Formula & Space group & Method & Volume [Å³ per atom] & experimental value \\
\hline
NaNCO & R3m & DFT (PBEsol) & 14 & volume = 13.93 Å³/atom (diffraction) \\